Computed values

rhombohedral S₃Se₃TiZr₂ in R3 (uniaxial [112̄0] strain of -0.5%) was studied in HSE06+D3, where its unit cell dimension a equals 6.295 Å, its lattice parameter c equals 18.35 Å, its D_calc equals 4.470 g cm⁻³, its mean nearest-neighbor separation equals 2.501 Å, its smallest first-neighbour distance of sulfur equals 2.445 Å and its longest center-to-vertex distance in the S coordination polyhedron equals 2.535 Å.
Ca4Bi2O in I4/mmm (+1.2% shear strain between [001] and [100]) was studied in HSE06, where its mean nearest-neighbor separation equals 2.717 Å, its smallest first-neighbour distance of bismuth equals 3.247 Å and its longest center-to-vertex distance in the Bi coordination polyhedron equals 3.378 Å.
Within mTASK, orthorhombic B₂GaIn₄P₇ in Imm2 is found to have a median ħω of optical transitions of 5.378 eV.
Within r2SCAN, tetragonal intermetallic CrMnPt₆ in P4/mmm (biaxially strained by +1% in the (110) plane) (remark: doubtful) is found to have an E_strained − E_unstrained of 3.231 meV/atom.
SrCd2As2 in P-3m1 (+1.6% uniaxial strain along [0001], other dimensions held) was studied in SevenNet-0 (machine-learned potential), where its E_strained − E_unstrained equals 1.337 meV/atom and its uniaxial stress σ (positive in tension) equals 0.993 GPa.
Cs4Na4Tl4BiSb3 in R3m was studied in HSE06, where its calculated Eg equals 0.66 eV.
Within HSE06, orthorhombic Pb₄CdS₅ (lead cadmium sulfide) in Immm is found to have a calculated smallest direct gap of 1.256 eV.
Within HSE06, Pb3MoO6 in C2/m is found to have a calculated Eg of 1.98 eV.
Within PBEsol, tetragonal intermetallic HfZnGa₂ in P4/mmm is found to have a formation enthalpy of -0.43 eV per atom.
Within MACE-MPA-0 (machine-learned potential), V4CrS4 in I4/m is found to have a volume per atom of 13.8 Å^3/atom.
Within HISS, orthorhombic intermetallic V₁₁Co in Immm (uniaxial [001] strain of -2.4%) is found to have a D(E) averaged from about 0.4 eV below to about 0.4 eV above EF of 0.867 states/eV per atom.
cubic Rb₂WBr₆ (rubidium tungsten bromide) in Fm3̄m was studied in PBEsol, where its D_calc equals 5.007 g cm⁻³, its mean nearest-neighbor separation equals 2.768 Å, its unit cell dimension a equals 10.34 Å and its mean distance between the tungsten site and the 6 closest atoms equals 2.513 Å. Experimentally, it has a = 10.489 Å (diffraction).
rhombohedral Sc₃WHf₃N₈ (scandium tungsten hafnium nitride) in R3̄m was studied in MACE-MPA-0 (machine-learned potential), where its G_VRH equals 140.8 GPa, its E_VRH equals 345.6 GPa, its C11 equals 419.2 GPa, its C12 equals 125.1 GPa, its C13 equals 113.0 GPa and its C33 equals 365.7 GPa.
Within PBEsol, orthorhombic intermetallic Sr₂CaBi₂ in Cmc2₁ (+3% biaxial strain parallel to (001), zero out-of-plane strain) (remark: doubtful: the gap is so narrow that the bands may be crossed or inverted) is found to have a calculated smallest direct gap of 0.069 eV.
Within GFN1-xTB (tight binding), Ga4NP2As in Cm (-3% uniaxial strain along [001]) is found to have an E_strained − E_unstrained of 5.670 meV/atom and a uniaxial stress σ (positive in tension) of -2.975 GPa.
BaSr2CaTe4 in P2/m was studied in PBEsol (remark: doubtful), where its electron effective mass m* equals 0.34 m0.